DFT results

When ErCu2Si2 (I4/mmm) is calculated with GGA-PBE, the volume is 15.6 Å³/atom.
We ran r²SCAN on Th3CN2 (Immm) and found that its volume is 18.0 Å³/atom.
We ran r2SCAN+rVV10 on CsZrTe2 (R-3m) and found that its volume is 34.2 Å³/atom.
Experimentally, AgAlS2 (P3m1) has a volume of 18.14 Å³/atom (diffraction). We ran r2SCAN+rVV10 on AgAlS2 (P3m1) and found that its volume is 18.1 Å³/atom.
We ran r2SCAN+rVV10 on ScI2 (P-3m1) and found that its volume is 33.1 Å³/atom.
When LaAl2 (P6/mmm) is calculated with r²SCAN, the volume is 25.7 Å³/atom.
Measurements on TiN (Fm-3m) find a volume of 9.51 Å³/atom (diffraction). When TiN is calculated with r²SCAN, the volume is 9.5 Å³/atom.
When Y2Ir2Al (Immm) is calculated with GGA-PBEsol, the volume is 19.7 Å³/atom.
When Zn2ZrTiN4 (Pc) is calculated with HSE06+D3, the volume is 12.4 Å³/atom.
When Ca2PbI6 (P-31m) is calculated with rev-vdW-DF2, the volume is 40.9 Å³/atom.
When Er3Pt2 (I4/mcm) is calculated with r²SCAN, the volume is 22.6 Å³/atom.
We ran r2SCAN+rVV10 on KPd2TlAl (I4/mmm) and found that its volume is 22.4 Å³/atom.